When In4Al2P5As [Pm] is calculated with PET-OMAD-S (machine-learned potential), the volume is 24.0 Å^3/atom. We ran DFT-PBEsol on SiPbN2F2 [Cmmm, #65] (7.5 GPa) and found that its volume is 11.2 Å^3/atom. We ran DFT-PBEsol on SrCaCd2O4 [P4/mmm] and found that its heat of formation is -1.78 eV atom⁻¹. We ran vdW-DF-cx on Bi2SnSb2Te7 [P3m1, #156] and found that its calculated E_g (direct) is 0.165 eV. We ran GLLB-SC on Al2Ga4P3Sb3 [P-4m2, #115] (uniaxial strain ∥ [110]: +2.4%, transverse dimensions constant) and found that its CBM effective mass is 0.07 m0. We ran DFT-PBEsol on Al6CuPt2NiCo2 [Pmm2, #25] and found that its volume is 12.7 Å^3/atom. We ran DFT (r2SCAN) on Ti2CoP2Cl2 [Cm, #8] and found that its density of electronic states g(E) within roughly 0.2 eV on either side of the Fermi level is 0.671 states/eV per atom. When InGa2AlO6 [R3] (-1.5% biaxial strain in the (0001) plane) is calculated with DFT (LDA) (remark: doubtful), the hole effective mass m_h* harmonically averaged over directions is 2.334 m0. When Co12WNbTa2 [I4/mmm, #139] (biaxially strained by +1.6% in the (001) plane) is calculated with DFT-PBEsol, the volume is 11.7 Å^3/atom. We ran DFT-PBE on zincblende silicon carbide and found that its relative energy vs. the R3m polymorph is 0.43 meV/atom. When Co4HfZrSi4 [P4/mmm] is calculated with PET-OMat-S (machine-learned potential), the volume is 13.5 Å^3/atom. When Nb3Ta2HfC6 [Cm, #8] (biaxially strained by +1.5% in the (100) plane) is calculated with DFT (r2SCAN), the density of electronic states g(E) within roughly 0.4 eV on either side of the Fermi level is 0.306 states/eV per atom. We ran non-SCC DFTB (tight binding) on willemite-II silicon nitride [I-43d, #220] and found that its volume is 9.5 Å^3/atom. In the lab, Si3N4 (P63/m) shows a volume of 10.39 Å³/atom (150 K, diffraction). When AuSn8Sb [C222] (-1.6% biaxial strain in the (001) plane) is calculated with DFT (r2SCAN), the d_max from Au to its first coordination shell is 2.935 Å and the out-of-plane strain normal to (001) is 2.075 %. We ran PBE+D2 on ordered In0.5Ga0.5N [P3m1, #156] (remark: doubtful: it includes the strain energy of another functional's geometry) and found that its heat of formation is -0.23 eV atom⁻¹. We ran optB88-vdW on Ag3LiCl4 [P-43m, #215] and found that its volume is 25.7 Å^3/atom.